First-principles data

Compound & Space group & System & Functional & Remark & Heat of formation [eV/atom] & observed \\
\hline
AuGaH₄ & Cmmm & - & PBE+D3(BJ) & - & 0.28 & - \\
Hf₃Ti₃AuAl₂ & Amm2 & - & rSCAN & doubtful: it includes the strain energy of another functional's geometry & -0.29 & - \\
Co₂Si & Fm3̄m & - & DFT (PBE) & - & -0.20 & Co2Si (Pnma): formation enthalpy -123 kJ/mol (powder, 298 K, Knudsen effusion mass spectrometry) \\
Cs₆FeNiO₅ & Cm & - & PBE+U & - & -1.32 & - \\
Ba2NiMoSe6 & Fm-3m & - & DFT (PBEsol) & - & -0.83 & - \\
SrFe₂ZrO₆ & P4/mmm & - & r2SCAN meta-GGA & doubtful: it includes the strain energy of another functional's geometry & -2.18 & - \\
MgHg5S6 & P3m1 & - & BLYP+D3 & - & -0.60 & - \\
Sn₂Si₃Ge₅ & R3m & - & rev-vdW-DF2 & doubtful: it includes the strain energy of another functional's geometry & 0.08 & - \\
GaAl₃O₆ & R32 & 38% unlike-species pairs, R32 ordering & DFT (PBE) & - & -2.67 & - \\
ZrMo₂O₈ & P3̄m1 & - & PBE+D3(BJ) & - & -2.40 & - \\
PbZnSeTe & Pmm2 & - & PBE+D3(BJ) & - & -0.29 & - \\
AgCuAl & I4mm & - & DFT (PBE) & - & -0.10 & - \\
TiNi₂Ag & Fm3̄m & - & DFT (PBEsol) & - & -0.16 & - \\
HfZrTi₂Re₈ & P3m1 & - & DFT (PBEsol) & doubtful: it includes the strain energy of another functional's geometry & -0.27 & - \\
Sr₂LaNbO₆ & P4/mmm & - & SevenNet-l3i5 (machine-learned potential) & - & -2.68 & - \\
TaVN & P3m1 & - & DFT (PBE) & - & -0.85 & - \\
AlTaO4 & I41md & - & DFT-LDA & doubtful: it includes the strain energy of another functional's geometry & -3.26 & - \\
NaLaZr₂O₆ & Imm2 & - & DFT (PBE) & doubtful: it includes the strain energy of another functional's geometry & -3.18 & - \\
ZnAl₂SnN₄ & Pm & - & DFT (PBE) & doubtful: it includes the strain energy of another functional's geometry & -0.56 & - \\
Co2HfV2 & I4/mmm & - & DFT (PBEsol) & - & 0.06 & - \\
SiCu₃ & Pm3̄m & - & MACE-MPA-0 (machine-learned potential) & - & -0.05 & SiCu3 (phase not stated): formation enthalpy -13.6 kJ/mol \\
Li₄Tl₃GaSe₈ & R3m & - & r2SCAN+D4 & doubtful: it includes the strain energy of another functional's geometry & -0.74 & - \\
KOsCa₂O₆ & Fm3̄m & - & DFT (PBE) & - & -1.57 & - \\
MgZnGe₄O₁₀ & Amm2 & - & DFT (PBEsol) & doubtful: it includes the strain energy of another functional's geometry & -1.82 & - \\
Ga₄B₃P₇ & Cm & - & PET-OMat-S+D3(BJ) (machine-learned potential) & - & -0.27 & - \\
CsAg₃O₂ & P3̄m1 & - & LAK & doubtful: it includes the strain energy of another functional's geometry & -0.59 & - \\
Zn₄SeTe₃ & P3m1 & - & RPBE & - & -0.43 & - \\
PbGe2 & P3m1 & - & PW91 & doubtful: it includes the strain energy of another functional's geometry & 0.21 & - \\
VRuO₄ & Cmmm & - & DFT (PBE) & doubtful: it includes the strain energy of another functional's geometry & -1.66 & - \\
PbZnSSe & P3m1 & - & DFT-LDA & doubtful: it includes the strain energy of another functional's geometry & -0.47 & - \\
TaSi₃Ge₄ & P4̄3m & - & DFT (PBE) & - & 0.41 & - \\
SrPbTi₂O₆ & Imm2 & - & rSCAN & doubtful: it includes the strain energy of another functional's geometry & -2.98 & - \\